Simulation summary

crystal	symmetry	theory	V/N [A^3/atom]	observed
L11 CuNi	R-3m	MACE-MPA-0 (machine-learned potential)	11.4	-
Hf$_{3}$NbC$_{4}$	R$\bar{3}$m	PBE	12.2	-
Ta2TiNbB4	P2/m	PBEsol	11.7	-
rhombohedral lanthanum cobaltate	-	PBEsol	10.8	LaCoO3 (Pm-3m): volume = 11.15 Å³/atom (diffraction)
MgSnO$_{2}$I$_{2}$	Pmm2	PBE+D3(BJ)	22.2	-
MnP-type PtGe	Pnma	PET-OMat-S (machine-learned potential)	16.8	volume = 16.08 Å³/atom (diffraction)
iron palladium	P$\bar{6}$m2	PBE	13.9	-
CuInSSe	R3m	PET-MAD-S 1.6 (machine-learned potential)	22.7	-
wurtzite lithium chloride	-	PBE	21.1	LiCl (Fm-3m): volume = 17.00 Å³/atom (diffraction)
YInSc2Al2N6	C2	MACE-MPA-0+D3(BJ) (machine-learned potential)	11.0	-
ordered AlAs$_{0.25}$Sb$_{0.75}$	Pmm2	r2SCAN	27.8	-
Cs$_{4}$Sn$_{3}$PbI$_{12}$	Pm	PBE	47.6	-